Computed values

Formula; Symmetry; System; Theory; Result; observed
monoclinic BaCa2Pb3S6; C2/m; -; RS-DDH; calculated minimum vertical band gap 2.458 eV; -
hexagonal BaNiO3; P6_3mc; (0001) plane strained biaxially by +2%; PBEsol; calculated minimum vertical band gap 1.263 eV; -
monoclinic BaCdB2O5; C2; with the lattice vectors of BaMgB2O5; sX-LDA; calculated minimum vertical band gap 4.758 eV; -
trigonal CaCd7O8; P3m1; -; HSE06; calculated minimum vertical band gap 1.599 eV; -
monoclinic Ag2CdGeSe3Te; Cm; (010) plane strained biaxially by +1.6%; HSE06; "calculated minimum vertical band gap 0.626 eV; total energy per atom referenced to zero strain 3.391 meV per atom; average in-plane stress (σxx + σyy)/2 (tensile > 0) 1.205 GPa"; -
hexagonal SnHgSe2; P6_3mc; -; optB88-vdW; calculated minimum vertical band gap 0.386 eV; -
Ga3B2P5; R3m; -; HSE06; calculated minimum vertical band gap 1.508 eV; -
tetragonal Sr3Al2O6; I4/mmm; -; DD-r²SCANH; calculated minimum vertical band gap 5.252 eV; Sr3Al2O6 (Pa-3): band gap = 6.3 eV
wurtzite GaP; -; (11-20) plane strained biaxially by +3%; MS2; calculated minimum vertical band gap 1.740 eV; GaP (P63mc): band gap = 2.19 eV (nanostructure, film, 10 K, photoluminescence excitation)
cubic TiPtSi; F-43m; 4 GPa; DD-r²SCANH; calculated minimum vertical band gap 2.433 eV; -
tetragonal Cu2HOCl; P4mm; -; evGW0@r²SCAN; calculated minimum vertical band gap 1.911 eV; -
tetragonal ordered Zn2AsI0.5Br0.5; I-4; under biaxial strain of +1.6% in the (100) plane, other dimensions fixed; TASK; calculated minimum vertical band gap 2.663 eV; -
CdHgTe2; Pmn21; at 1 GPa; HISS; calculated minimum vertical band gap 1.075 eV; -
rhombohedral K3RbBeAs2; R3m; -; HSE06; calculated minimum vertical band gap 1.593 eV; -
tetragonal ordered ZnS0.25Se0.5Te0.25; I-42m; under uniaxial strain of -2% in the [001] direction; r²SCAN+rVV10+SOC; calculated minimum vertical band gap 1.760 eV; -
trigonal ordered ZnS0.75Se0.25; P3m1; -; PBEsol; calculated minimum vertical band gap 1.556 eV; -
monoclinic ordered PbSnSeTe0.5S0.5; Cm; under uniaxial strain of -0.8% in the [010] direction; r²SCAN0; "calculated minimum vertical band gap 1.480 eV; total energy per atom referenced to zero strain 0.281 meV per atom; uniaxial normal stress (compression negative) -0.343 GPa"; -
trigonal Ca2CdP2; P3m1; -; r²SCANh; calculated minimum vertical band gap 1.683 eV; Ca2CdP2 (Cmc21): optical gap = 1.98 eV (at an unstated temperature, by optical measurements)
monoclinic Mg2Cd2Zn2Te5S; C2; -; HSE06; calculated minimum vertical band gap 2.028 eV; -
monoclinic Rb2YScSe4; P2/m; under uniaxial strain of +2.4% in the [001] direction; AM05; calculated minimum vertical band gap 1.521 eV; -
MgZnPbSnS4; P2/m; +2.4% uniaxial strain along [010]; r2SCAN; calculated minimum vertical band gap 0.335 eV; -
rhombohedral CaNaSCl; R3m; -; r²SCAN+rVV10; calculated minimum vertical band gap 3.791 eV; -
monoclinic Au2AsPO8; C2; under uniaxial strain of +3.6% in the [010] direction; DD-RSH-CAM; calculated minimum vertical band gap 5.404 eV; -
orthorhombic HfPbGe2O8; Cmm2; -; HSE06; calculated minimum vertical band gap 2.528 eV; -